DFT results

ordered Ga₀.₅Al₀.₅N (space group P3m1)
functional: r2SCAN+D4
magnetic moment: 0.00 Bohr magnetons per atom

LaAlSn₂ (space group Cmcm)
functional: DFT (r2SCAN)
heat of formation: -0.47 eV per atom

RbAg₂CuTe₂ (space group C2/m)
functional: r2SCAN+rVV10
electron effective mass: 0.18 m_e

NaTaN₂ (space group R-3m)
functional: hybrid DFT (HSE06)
calculated electronic band gap: 2.25 eV

KSb5S8 (space group Pc)
functional: r2SCAN+rVV10
heat of formation: -0.49 eV per atom

Li₂ZrTeO₆ (space group R3)
functional: DFT (r2SCAN)
volume: 10.7 Å^3/atom
experiment: volume = 10.69 Å³/atom (diffraction)

PbPO₃F (space group Cc)
functional: DFT (r2SCAN)
volume: 14.3 Å^3/atom

Ra₂TiSnO₆ (space group Fm-3m)
functional: hybrid DFT (HSE06)
calculated electronic band gap: 4.16 eV

SrHg₃Pb (space group I4mm)
functional: DFT (r2SCAN)
magnetic moment: 0.00 Bohr magnetons per atom

ordered Rb₀.₅K₀.₅Au (space group Fm-3m)
functional: r2SCAN+rVV10
heat of formation: -0.23 eV per atom

BaPd₃In₂ (space group P6/mmm)
functional: DFT (r2SCAN)
volume: 22.0 Å^3/atom

Ba₃TiAu₄ (space group I-43m)
functional: DFT (PBEsol)
largest atomic magnetic moment: 0.90 μ_B
μ_0M: 0.00 T
absolute spin polarisation at the Fermi level: 0.0 %
energy advantage of parallel spin alignment over the best alternative arrangement: -4 meV per magnetic atom

CaMg₄O₅ (space group R-3m)
functional: a calculation of effective masses (r2SCAN on HSE06's structure, without spin-orbit coupling)
average effective mass of holes: 1.78 m_e
electron effective mass for density of states calculations: 3.65 m_e
electron effective mass in the lightest direction: 0.70 m_e
energy of the next band above the CBM at the same k-point, relative to the CBM: 3.91 eV
hole density-of-states effective mass: 1.90 m_e
m_h* along the lightest direction: 0.98 m_e

YAuSi (space group P6₃/mmc)
functional: r2SCAN, from the Fermi surface
average plasma frequency ω_p: 3.58 eV

LiCu₂TaO₄ (space group C2/c)
functional: DFT (PBEsol)
heat of formation: -1.83 eV per atom

SrLa3Cd2 (space group P4/mmm)
functional: DFT (PBEsol)
magnetic moment: 0.00 Bohr magnetons per atom

rubidium germanium iodide (space group R3c)
functional: hybrid DFT (HSE06)
calculated minimum direct energy gap: 1.30 eV

Na2TiO3 (space group C2/m)
functional: hybrid DFT (HSE06)
high-frequency dielectric constant ε_∞: 3.40
frequency of the lowest Γ-point optical mode: 103 cm-1
highest phonon frequency at Γ with the non-analytical term correction: 857 cm-1
static birefringence Δn(0): 6.33
lowest IR-active phonon frequency: 118 cm-1

potassium plumbate (space group Cmc2₁)
functional: DFT (r2SCAN)
energy separation between the highest and second-highest valence bands at the VBM k-point: 0.09 eV

LiBr₃·2H₂O (space group P1)
functional: r2SCAN+rVV10
static dielectric constant: 9.6

LiCa₂AgP₂ (space group Pnma)
functional: hybrid DFT (HSE06)
calculated electronic band gap: 1.36 eV

MgMnCl6 (space group R3)
functional: hybrid DFT (HSE06)
calculated minimum direct energy gap: 2.51 eV

Na₂ZnGeS₄ (space group I-4)
functional: DFT (r2SCAN)
heat of formation: -0.99 eV per atom

LAH (space group I-4)
functional: hybrid DFT (HSE06)
calculated minimum direct energy gap: 6.96 eV